Task: estimate the rVV10+SOC result for hexagonal NbIr3 in P63/mmc.
Answer: volume 15.5 Å³ per atom
When NbIr3 (Pm-3m) is measured, the volume is 14.72 Å³/atom (diffraction).

Task: estimate the r2SCAN result for monoclinic La4Ni3PdZn2 in Cm.
Answer: volume 21.0 Å³ per atom

Task: estimate the PBEsol result for monoclinic HfSn7B4N4 in Cm.
Answer: volume 16.2 Å³ per atom

Task: estimate the EAM (force field) result for rhombohedral CoAgCu5 in R3m.
Answer: volume 12.7 Å³ per atom

Task: estimate the PET-OMat-S (machine-learned potential) result for Ni6Au2Sn4BiSb in P1.
Answer: volume 18.0 Å³ per atom

Task: estimate the PET-OMat-S (machine-learned potential) result for tetragonal ordered AgFeRh4Al1.5Ga0.5 in I4/mmm.
Answer: volume 14.2 Å³ per atom

Task: estimate the PBEsol result for monoclinic TlIn7Te4 in Cm.
Answer: volume 30.8 Å³ per atom

Task: estimate the SevenNet-0 (machine-learned potential) result for monoclinic CuAgIn2Te4 in Pm.
Answer: volume 33.2 Å³ per atom